Q: What does MACE-MPA-0 (machine-learned potential) give for AlCoCu [I4mm]?
A: The bulk modulus B is 151 GPa.

Task: estimate the SevenNet-l3i5 (machine-learned potential) result for CSi [R-3m] (uniaxial strain ε = -1.6% along [11-20]) (remark: without LO-TO splitting).
Answer: highest optical phonon frequency at Γ 859 cm⁻¹
Measurements on unstrained CSi (3-layer polytype, F-43m) find a highest zone-centre phonon of 795 cm⁻¹ (Raman).